Computed values

formula, symmetry, case, lab value, functional, remark, result
LiBaInSb2, I-4m2, -, -, MGGAC, doubtful, electron band mass 0.28 m0
Hg2Mg2Se3Te, No. 160, -, -, SOGGA, -, theoretical bandgap 0.0 eV
Ge2P2Te5, P-3m1, -, -, HISS, -, theoretical bandgap 0.4 eV
HgO (mercury oxide), No. 154, +2.4% uniaxial strain parallel to [0001], unstrained HgO (Imm2): volume = 16.13 Å³/atom (diffraction), rVV10, -, cell volume per atom 17 Å³ per atom
Hg3Mg2SeTe4, No. 160, -, -, DFT (PBEsol), -, lowest ω_opt(Γ) (< 0 if imaginary) 14.97 1/cm
BiSiTe3, No. 162, -, -, DFT (LDA), -, cell volume per atom 32 Å³ per atom
HgPb4S2Se3, No. 160, -, -, DFT (PBEsol), without LO-TO splitting, maximum zone-center phonon frequency (no LO-TO splitting) 225 1/cm
Ca2LiPSe, No. 123, -, -, hybrid DFT (HSE06), -, theoretical minimum direct band gap 2.044 eV
ZrTiTe4, P2/m, +3.6% shear strain between [010] and [100], -, DFT (LDA), without LO-TO splitting, maximum zone-center phonon frequency (no LO-TO splitting) 255 1/cm
V3S2 (vanadium sulfide), No. 139, 6 GPa, -, optB88-vdW, -, cell volume per atom 14 Å³ per atom
PbSe2 (lead selenide), No. 140, under biaxial strain of +1.5% in the (001) plane, -, vdW-DF3-opt2, -, energy relative to the unstrained structure 3.207 meV atom⁻¹; mean in-plane stress σ∥ (positive = tensile) 1.299 GPa
Sr2ScSbO6, I4/m, +1.6% biaxial strain in the (110) plane, -, MACE-MPA-0 (machine-learned potential), -, cell volume per atom 14 Å³ per atom
intermetallic SrMg2Sn2, No. 139, -, -, DFT (r2SCAN), -, ρph(300 K) in the ab plane 46.38 micro-ohm cm; c-axis resistivity due to electron-phonon scattering at room temperature 53.03 micro-ohm cm; dimensionless electron–phonon coupling λel-ph 0.310; electron mean free path (EMFP) at room temperature 9.233 nm
ScInAl2N4 (scandium indium aluminum nitride), No. 160, under biaxial strain of +0.5% in the (0001) plane, -, DFT (r2SCAN), -, strain along the (0001) plane normal -0.178 %
Al2In3N5 (aluminum indium nitride), No. 44, -, -, DFT (r2SCAN), -, cell volume per atom 13 Å³ per atom
Nb7Ge (niobium germanide), No. 200, -, -, HISS, -, theoretical bandgap 0.0 eV
CsAuBr6 (cesium gold bromide), No. 148, -, -, DFT (PBEsol), doubtful, electron band mass 1.35 m0
Br2ClNbO, No. 5, -, -, rVV10, without LO-TO splitting, maximum zone-center phonon frequency (no LO-TO splitting) 593 1/cm
In4Ga3P7 (indium gallium phosphide), No. 160, -, -, HISS, -, theoretical bandgap 1.9 eV
Al2BGaN4, No. 121, 9 GPa, -, DFT (r2SCAN), -, cell volume per atom 9 Å³ per atom
AsBr2SbSn4, No. 10, -, -, DFT (PBEsol), -, K0 42 GPa
intermetallic Ag2Cu, No. 140, -, -, DFT (PBEsol), -, mean density of states in a window of roughly ±0.2 eV centred on EF 0.316 states/eV per atom
WRu3, Pmm2, -, -, r²SCAN+SOC, -, formation energy 0.0 eV atom⁻¹
intermetallic Zr2WIn, No. 123, -, -, HISS, -, K0 138 GPa